YTa2Ga4 (I4/mmm, #139) by r2SCAN → resistivity at 300 K 31.0 μΩ cm
wurtzite MgTe, [11-20]–[1-100] shear strain: +3% by r2SCAN (remark: without LO-TO splitting) → highest zone-center phonon frequency 265 cm⁻¹
ordered Ga0.5Al0.5As0.25Sb0.75 (P3m1, #156) by PBEsol → bulk modulus 55 GPa
Na3Sr3AsSb2 (P-62m, #189) by r2SCAN (remark: without LO-TO splitting) → highest zone-center phonon frequency 202 cm⁻¹
Al2Se3 (I4_1md, #109) by HSE06 → formation energy -1.00 eV per atom [expt.: Al2Se3 (phase not stated): formation enthalpy -542.7 kJ/mol (298 K)]
V4Fe (I4/m, #87), at 6 GPa by r2SCAN → lowest optical phonon at the zone centre (negative if imaginary) 199.3 cm⁻¹
ordered CaMgAu2Al0.5Ga0.5 (C222, #21), (010) biaxial strain, ε = -3% by MVS (remark: doubtful) → density of states within about 0.2 eV of the Fermi level 0.379 states/eV per atom
monoclinic Ba2BiTaO6, +2% [001] uniaxial strain by HSEsol → theoretical band gap 3.35 eV [expt.: Ba2BiTaO6 (R-3): band gap 3.2 eV (film, 40 nm, optical absorption)]
GeSi4C (Imm2, #44) by SCAN → density of states within about 0.2 eV of the Fermi level 0.018 states/eV per atom
CoInSi (P2_1/m, #11), (010) biaxial strain, ε = +1% by LDA → density of states within about 0.2 eV of the Fermi level 0.542 states/eV per atom
PbB2SnO6 (R-3, #148), +3% [0001] uniaxial strain by r2SCAN → theoretical smallest direct gap 4.703 eV
HfNbO4 (I4_1md, #109) by PET-OMat-S (machine-learned potential) → lowest optical phonon at the zone centre (negative if imaginary) 83.95 cm⁻¹